DFT results

1. Sc$_{2}$S$_{2}$Se (Immm, no. 71): r2SCAN V/N 22.8 Å³ per atom
2. WNbCN (I4$_{1}$md, no. 109): r²SCAN+SOC V/N 10.8 Å³ per atom
3. W$_{2}$VNb (P4/mmm, no. 123): HSE12 V/N 15.5 Å³ per atom
4. Zr$_{2}$CN$_{4}$ (P-3m1, no. 164): r²SCAN+SOC V/N 12.6 Å³ per atom
5. CoRhBaP$_{2}$ (I-4m2, no. 119): HSE06 V/N 18.3 Å³ per atom
6. ScGa$_{5}$InP$_{7}$ (R3m, no. 160): r2SCAN V/N 21.8 Å³ per atom
7. NiAs-type AlP (P63/mmc): LDA V/N 15.6 Å³ per atom
8. Zn$_{4}$Ca (I4/mmm, no. 139): r2SCAN V/N 18.5 Å³ per atom
9. Pb$_{4}$SeS$_{2}$Te (Pmmm, no. 47): HSE06 V/N 29.5 Å³ per atom
10. NiZrO3 (R-3), +1% biaxial strain in the (10-10) plane: rigid-ion Morse (force field) V/N 11.9 Å³ per atom
11. zinc blende BP, -1.2% strain applied along the [001] axis: GFN1-xTB (tight binding) V/N 11.9 Å³ per atom; vs expt.: unstrained BP (F-43m): volume = 11.68 Å³/atom (diffraction)
12. Al$_{5}$Cu$_{2}$Ru$_{3}$ (P4/mmm, no. 123): rSCAN V/N 13.2 Å³ per atom
13. Hg$_{5}$CdSe$_{2}$Te$_{4}$ (Cm, no. 8), 3 GPa: PBEsol V/N 30.6 Å³ per atom
14. InBiO$_{3}$ (Pna2$_{1}$, no. 33): r2SCAN V/N 14.1 Å³ per atom; vs expt.: volume = 13.99 Å³/atom (diffraction)
15. Ga$_{2}$CuNaO$_{4}$ (P-6m2, no. 187): PBEsol V/N 11.6 Å³ per atom
16. GaAlSrPo$_{4}$ (I222, no. 23): PBEsol V/N 34.2 Å³ per atom